Crystal	Symmetry	Functional	Volume [A^3/atom]	observed
trigonal Ti3ZrAs4	P3m1, No. 156	r2SCAN	18.1	-
tetragonal Ni15Fe4Si	P4/mmm, No. 123	r2SCAN	10.8	-
orthorhombic Cu3PS4	Pmn21, No. 31	r2SCAN	17.1	volume 17.52 Å³/atom (diffraction)
pilsenite (Bi4Te3)	R-3m	optB88-vdW	35.5	volume 34.22 Å³/atom (diffraction)
cubic Mn7PbO12	Im-3, No. 204	r2SCAN	10.2	-
orthorhombic AlInTeS2	Cmc21, No. 36	HSE06+D3	24.3	-
AlTi2O5	Cmcm	r2SCAN+U	10.9	-
trigonal Ag2BaSe2	P-3m1, No. 164	r2SCAN+rVV10	26.2	-
Pm5Cu6	Cmmm	r2SCAN	22.1	-
LiSr3RuO6	R-3c	r2SCAN	13.5	-
triclinic HI3	P-1, No. 2	r2SCAN+rVV10	34.7	-
kesterite ZnCu2GeTe4	-	HSE06+D3	26.1	-